Computed values

Task: estimate the PBEsol result for CSi₆Sn [P3m1] (at p = 5 GPa) (remark: without LO-TO splitting).
Answer: highest zone-center phonon frequency 600 cm⁻¹

Task: estimate the BLYP result for B1 CdO (+2.4% biaxial strain parallel to (001)) (remark: without LO-TO splitting).
Answer: highest zone-center phonon frequency 285 cm⁻¹
Measurements on unstrained CdO (rocksalt, Fm-3m) find a highest zone-centre phonon of 262 cm⁻¹ (infrared measurements).

Task: estimate the PBEsol result for GaIn₃P₃Sb [Pmm2] (remark: without LO-TO splitting).
Answer: highest zone-center phonon frequency 332 cm⁻¹

Task: estimate the PBEsol result for Ge₂NbTaZr₂ [Immm] (-3% biaxial strain parallel to (001)) (remark: without LO-TO splitting).
Answer: highest zone-center phonon frequency 302 cm⁻¹

Task: estimate the PET-OMAD-S (machine-learned potential) result for RuB [P-6m2] (+2.4% biaxial strain in the (11-20) plane) (remark: without LO-TO splitting).
Answer: highest zone-center phonon frequency 525 cm⁻¹

Q: What does PBEsol give for CsFH₂Sr [P4/mmm] (+1% biaxial strain parallel to (001)) (remark: without LO-TO splitting)?
A: The highest zone-center phonon frequency is 1013 cm⁻¹.

Q: What does MACE-MPA-0 (machine-learned potential) give for CaCd₄Zn₂ [I4/mmm] (remark: without LO-TO splitting)?
A: The highest zone-center phonon frequency is 152 cm⁻¹.

Q: What does CHGNet 0.3.0 (machine-learned potential) give for CaO₂V [R3̄m] (remark: not the ground state; without LO-TO splitting)?
A: The highest zone-center phonon frequency is 432 cm⁻¹.